Simulation summary

At the HSE06 level, a (010) slab of monoclinic Ru₂Co₃Ni₂ (Cm) (8.9-Å-thick slab) shows a magnetization M of 1.62 μB/atom.
According to GAM, a (110) slab of tetragonal V₃Mn₂Co (P4/mmm) (8.1-Å-thick slab) (remark: doubtful) has a magnetization M of 0.22 μB/atom.
At the PBEsol level, orthorhombic Al₂VO₅ (Cmcm) shows a magnetization M of 0.12 μB/atom.
At the r2SCAN+rVV10 level, a two-dimensional (2D) nanosheet of trigonal Fe₂Te (P3̄m1) (2L) shows a magnetization M of 1.94 μB/atom.
At the r2SCAN level, cubic PuGe₃ (Pm3̄m) (remark: not the ground state) shows a magnetization M of 1.24 μB/atom.
At the PBEsol level, tetragonal La₄FeCo₃Sn₄N₄ (I4̄2m) shows a magnetization M of 0.20 μB/atom.
According to HISS, a (112̄0) slab of rhombohedral CoNiCu₂ (R3m) (7.4-Å-thick slab) has a magnetization M of 0.74 μB/atom.
At the r2SCAN level, monoclinic Co₃Pt₄Ni₂ (C2/m) shows a magnetization M of 1.03 μB/atom.
According to HSE06, tetragonal Mn₂AlSi (P4/mmm) has a magnetization M of 0.72 μB/atom.
According to optB88-vdW, cubic LiBa₂RuO₆ (Fm3̄m) has a magnetization M of 0.03 μB/atom.
At the r2SCAN level, monoclinic Fe₂Pd₈Pt (C2/m) shows a magnetization M of 0.88 μB/atom.
According to PBEsol, monoclinic VTaO₄ (P2₁/c) has a magnetization M of 0.33 μB/atom.
According to HISS, a (101) slab of tetragonal TiAu₂ (I4/mmm) (12.7-Å-thick slab) has a magnetization M of 0.44 μB/atom.
At the PBEsol level, orthorhombic FeCoNi₃ (Cmcm) shows a magnetization M of 1.24 μB/atom.
At the PBEsol level, Gd3Ag3SiGe2 (P-6) shows a magnetization M of 2.35 μB/atom.
At the LDA level, a two-dimensional (2D) nanosheet of trigonal Mn₂NiO₈ (P3̄) (3L) shows a magnetization M of 0.18 μB/atom.
According to HSE06, La2FeAlO6 (I4/m) (remark: not the ground state) has a magnetization M of 0.50 μB/atom.
According to r2SCAN, a (110) film of MnFeAl2 (about 8 Å thick, with Co for the outermost Fe) has a magnetization M of 1.23 μB/atom.
At the LDA level, the (11-20) surface of RhCoPt2 (R-3m) (9.4 Å film) shows a magnetization M of 0.58 μB/atom.
According to r2SCAN, the (110) surface of CoPt2Ni (Pmm2) (4.3 Å film) has a magnetization M of 1.01 μB/atom.
According to PBEsol, the (11-20) surface of IrCo2 (P-6m2) (5.2 Å film) (remark: not the ground state) has a magnetization M of 1.31 μB/atom.
At the PBEsol level, monoclinic La₂MnNiO₆ shows a magnetization M of 0.50 μB/atom. Experiment gives it a net moment of 0.495 μB/atom (roughly, at 5 K, from the saturation magnetisation, on a polycrystal).
According to PBEsol, TbPt2In (P63/mmc) has a magnetization M of 1.51 μB/atom.
At the PBEsol level, a (112̄0) slab of rhombohedral Ti₃CrN₄ (R3̄m) (5.9-Å-thick slab) (remark: doubtful) shows a magnetization M of 0.04 μB/atom.
At the r2SCAN level, cubic Y₂FeAl₆ (Fm3̄m) (remark: doubtful) shows a magnetization M of 0.21 μB/atom.
At the PBEsol level, rhombohedral PdNi₇ (R3̄m) shows a magnetization M of 0.60 μB/atom.
At the HSE06 level, hexagonal Co₃Ni (P6̄m2) (remark: doubtful: the run may have ended in a false, metastable or unconverged electronic or spin state) shows a magnetization M of 1.54 μB/atom.
At the r2SCAN level, a (100) slab of tetragonal GdPt₂Si₂ (P4/nmm) (8.3-Å-thick slab) shows a magnetization M of 1.41 μB/atom.
According to optB88-vdW, a (100) slab of Rb₃NiO₂ (around 9 Å in thickness) has a magnetization M of 0.18 μB/atom.
At the N12 level, the (001) surface of Hf2CrN3 (Immm) (9.2 Å film) shows a magnetization M of 0.40 μB/atom.
According to r2SCAN, a (10-10) film of MoPd5 (about 8 Å thick ({11-20} on the underlying hexagonal axes), with Ni for the outermost Pd) has a magnetization M of 0.20 μB/atom.
At the HISS level, a (112̄0) slab of hexagonal RuCoNi₂ (P6̄m2) (5.1-Å-thick slab) (remark: doubtful: the run may have ended in a false, metastable or unconverged electronic or spin state) shows a magnetization M of 1.48 μB/atom.